Computed values

Q: What does DFT-PBEsol give for TaZrBa<sub>2</sub>O<sub>6</sub> in P4/mmm, No. 123?
A: The cell volume per atom is 14.1 Å3/atom.

Task: estimate the HSEsol result for m-hafnium oxide.
Answer: computed bandgap 5.55 eV
Experimentally, it has a band gap of 6.0 eV (monoclinic, approximate).

Q: What does MEAM (force field) give for rock-salt titanium nitride (-1.5% strain applied along the [001] axis)?
A: The softest optical mode frequency at q = 0 (negative if unstable) is 454.8 cm-1.

Task: estimate the EAM (force field) result for Mo<sub>5</sub>W in P2/m, No. 10 (-1% strain applied along the [100] axis).
Answer: total energy per atom referenced to zero strain 1.603 meV per atom and uniaxial tensile stress (negative in compression) -3.310 GPa

Q: What does rigid-ion Morse (force field) give for SnTi3O8 in P3m1?
A: The cell volume per atom is 24.6 Å3/atom.

Task: estimate the rev-vdW-DF2 result for CdTeMoO<sub>6</sub> in P-42<sub>1</sub>m, No. 113 (-2.4% isotropic strain within the (001) plane).
Answer: cell volume per atom 13.7 Å3/atom
As measured, unstrained CdTeMoO6 (P-421m) has a volume of 14.07 Å³/atom (293 K, diffraction).

Q: What does DFT-PBEsol give for ScB<sub>4</sub>N<sub>5</sub> in R3m, No. 160?
A: The volumetric mass density is 3.674 g/cc, the average nearest-neighbour interatomic distance is 1.601 angstrom, the lattice parameter along the a axis is 2.676 angstrom, the unit cell dimension c is 34.59 angstrom and the mean bond length between the Sc site and its 4 nearest neighbours is 1.977 angstrom.

Task: estimate the DFT-PBEsol result for NbZrSrKO<sub>6</sub> in P4/nmm, No. 129 (+2.25% isotropic strain within the (001) plane) (remark: doubtful: two programs disagree under PBEsol).
Answer: total energy per atom referenced to zero strain 15.81 meV per atom